Simulation summary

tetragonal CaNO2Ta in I4/mcm, no. 140 by PET-OMat-S (machine-learned potential) → average volume per atom 12.5 Å3/atom
tetragonal MoPt4 in I4/m, no. 87 by r2SCAN meta-GGA → average volume per atom 15.2 Å3/atom
Mo2O3 in R-3c, -2% uniaxial strain along [11-20] by PET-MAD-S 1.6 (machine-learned potential) → average volume per atom 10.3 Å3/atom
tetragonal AgBaHfLiS4 in P-42c, no. 112 by HSE06 hybrid DFT → average volume per atom 24.5 Å3/atom
triclinic C10H18Br2N4S2Sn in P-1, no. 2 by rVV10 → average volume per atom 11.3 Å3/atom; vs measured: volume = 11.75 Å³/atom (293 K, diffraction)
monoclinic Rb2S4Sn2Sr in C2/m, no. 12 by PET-OMAD-S (machine-learned potential) → average volume per atom 29.5 Å3/atom
alpha-B2Mo by r2SCAN+D3(BJ) → average volume per atom 8.6 Å3/atom; vs measured: volume = 8.14 Å³/atom (diffraction)
orthorhombic GeLaRu2 in Cmcm, no. 63 by PET-MAD-S 1.6 (machine-learned potential) → average volume per atom 19.8 Å3/atom
CdI2-type I2Yb by HSE06+D3 → average volume per atom 41.2 Å3/atom
Pb7Se5Te2 in R3m by r2SCAN meta-GGA → average volume per atom 40.2 Å3/atom
tetragonal InLi2NaRb4Te4 in I-42m, no. 121 by r2SCAN meta-GGA → average volume per atom 36.8 Å3/atom
orthorhombic Al3MoTi2 in Cmmm, no. 65 by EAM (force field) → average volume per atom 17.5 Å3/atom
cubic CoCu4Nb in F-43m, no. 216, -1.5% isotropic strain within the (001) plane by r2SCAN meta-GGA → average volume per atom 12.1 Å3/atom
orthorhombic Se2Si in C222_1, no. 20 by DFT-LDA → average volume per atom 26.8 Å3/atom; vs measured: Se2Si (Ibam): volume = 28.28 Å³/atom (diffraction)
monoclinic Ca2Cr2N3 in C2/m, no. 12 by DFT (PBEsol) → average volume per atom 12.4 Å3/atom
rhombohedral S3Se3Sn2Ti in R3, no. 146, ε_[11-20] = -2%, uniaxial by r2SCAN+D3(BJ) → average volume per atom 23.5 Å3/atom
cubic AgMgPd2 in Fm-3m, no. 225 by MS1 → average volume per atom 15.7 Å3/atom
orthorhombic InIrSr in Pnma, no. 62 by OFR2 → average volume per atom 23.3 Å3/atom
monoclinic C4HClN2S2 in P2_1/c, no. 14 by DFT-LDA → average volume per atom 14.7 Å3/atom; vs measured: volume = 16.40 Å³/atom (100 K, diffraction)
cubic Co8HfNb3Ru4 in Pm-3m, no. 221 by SevenNet-l3i5 (machine-learned potential) → average volume per atom 13.4 Å3/atom
Ti3B2O in C2/c by SevenNet-0 (machine-learned potential) → average volume per atom 11.0 Å3/atom
monoclinic AlIn2Se2Te in Cm, no. 8, -3% isotropic strain within the (001) plane by PET-OMAD-S+D3(BJ) (machine-learned potential) → average volume per atom 26.6 Å3/atom
cubic Ba3O6W in Fm-3m, no. 225 by r2SCAN meta-GGA → average volume per atom 17.4 Å3/atom
tetragonal BaFLaSe2 in P4/nmm, no. 129 by r2SCAN meta-GGA → average volume per atom 28.5 Å3/atom